First-principles data

compound, symmetry, system, method, remark, result, observed
Ge6SiSn, "I-4, no. 82", ε_biax = +3% in the (001) plane, hybrid DFT (HSE06), -, calculated energy gap 0.23 eV, -
Al2B2InN5, "Imm2, no. 44", +3% [001] uniaxial strain, DFT-PBEsol, -, wavenumber of the lowest-lying optical phonon at the Brillouin zone centre (negative if imaginary) 128.5 1/cm, -
Te4Sb3AsSe2, Cm, -, PET-OMat-S+D3(BJ) (machine-learned potential), -, compression modulus 33 GPa, -
Cu2O4SnZn, "C2/m, no. 12", -, DFT (r2SCAN), without LO-TO splitting, highest phonon wavenumber at q = 0 (without LO–TO splitting) 688 1/cm, -
Ag5Pt, "Cmmm, no. 65", -, DFT (LDA), -, calculated energy gap 0.00 eV, -
CaSnZn2, "Fm-3m, no. 225", -, hybrid DFT (HSE06), -, calculated energy gap 0.00 eV, -
Be2MgSSe3Zn, "Cm, no. 8", -, DFT-PBEsol, -, volume per atom 19.5 Å³ per atom, -
AlBN2, "P-4m2, no. 115", at 10 GPa, PET-OMat-S (machine-learned potential), -, average lattice thermal conductivity at 300 K 128.6 W/mK; in-plane (⊥ c) lattice thermal conductivity at 300 K 138.8 W/mK; lattice thermal conductivity in the c direction at 300 K 108.2 W/mK; orientation-averaged phonon thermal conductivity at 300 K for isotopically pure material 131.8 W/mK, -
Mo2SSeTe2, "R3m, no. 160", -, r2SCAN+rVV10+SOC, -, directional harmonic mean hole mass ⟨1/m_h*⟩⁻¹ 1.064 m₀, -
CsH2Rb, "R3m, no. 160", -, SCAN, -, volume per atom 28.8 Å³ per atom, -
Li2Pt3, "P-3m1, no. 164", -, hybrid DFT (HSE06), -, heat of formation -0.56 eV atom⁻¹, -
Ni5SiAs, P4/mmm, -, PET-OMat-S (machine-learned potential), -, compression modulus 182 GPa, -
BiCa2Sb2, "Immm, no. 71", -, DFT (r2SCAN), without LO-TO splitting, highest phonon wavenumber at q = 0 (without LO–TO splitting) 182 1/cm, -
2H-CrS2, -, under +1.8% shear between [11-20] and [0001], PET-MAD-S 1.6+D3(BJ) (machine-learned potential), -, E_strained − E_unstrained 0.226 meV atom⁻¹; shear stress σ_s 0.225 GPa, -
Pd3Cu, Pmmm, -, DFT (LDA), -, density of states within about 0.2 eV of the Fermi energy 1.520 states/eV per atom; mean magnitude of the group velocity on the Fermi surface 2.258 10⁵ m/s, -
Ga4IrLa2Pd, "Amm2, no. 38", -, hybrid DFT (HSE06), -, heat of formation -0.85 eV atom⁻¹, -
SrCaZnS3, C2/c, -, hybrid DFT (HSE06), -, calculated min. direct gap 3.189 eV, -
La2Ag4Zn3In, Amm2, -, hybrid DFT (HSE06), -, volume per atom 22.4 Å³ per atom, -
C4GePb2Si2Sn, "P1, no. 1", -, mBEEF, -, electron effective mass m* 0.10 m₀, -
AlBaGeZn2, "Imm2, no. 44", -, PET-MAD-S 1.6 (machine-learned potential), without LO-TO splitting, highest phonon wavenumber at q = 0 (without LO–TO splitting) 270 1/cm, -
SrGe2Cl6, C2/m, -, DFT (LDA), doubtful: it includes the strain energy of another functional's geometry, heat of formation -1.50 eV atom⁻¹, -
CdMg3Se3Te, "R3m, no. 160", -, hybrid DFT (HSE06), -, volume per atom 28.7 Å³ per atom, -
CaMgO2, P4/nmm, -, DFT-PBEsol, -, heat of formation -2.66 eV atom⁻¹, -
SSeTe2Zn4, "Cm, no. 8", -, r2SCAN+SOC, doubtful: it includes the strain energy of another functional's geometry, heat of formation -0.68 eV atom⁻¹, -
Sr2Nb2S7, Cmc21, -, DFT (r2SCAN), without LO-TO splitting, highest phonon wavenumber at q = 0 (without LO–TO splitting) 475 1/cm, -
C2Sn2Ti3V, "P3m1, no. 156", -, r2SCAN+D3(BJ)+SOC, -, volume per atom 14.3 Å³ per atom, -
O2Si, "P6322, no. 182", -, DFT (r2SCAN), -, unit cell dimension a 5.036 Å; cell length c 8.565 Å; mass density 2.121 g/cm^3; average nearest-neighbor distance 1.606 Å, a = 5.01 Å (β-tridymite (intermediate)); O2Si (low-tridymite): density = 2.26 g/cm³ (298 K)
SSc2, "I4/mmm, no. 139", -, DFT (LDA), -, density of states within about 0.2 eV of the Fermi energy 0.754 states/eV per atom, -
AgAuLa2O6, "Pm, no. 6", -, hybrid DFT (HSE06), -, calculated energy gap 2.53 eV, -
cubic double perovskite IrNiO6Sr2, -, -, TPSS, doubtful: it includes the strain energy of another functional's geometry, heat of formation -1.64 eV atom⁻¹, -
MgZn4S4Se, Imm2, -, optPBE-vdW, -, volume per atom 21.6 Å³ per atom, -
CsICl2, R-3m, -, DFT-PBEsol, -, volume per atom 34.4 Å³ per atom, volume = 35.27 Å³/atom (diffraction)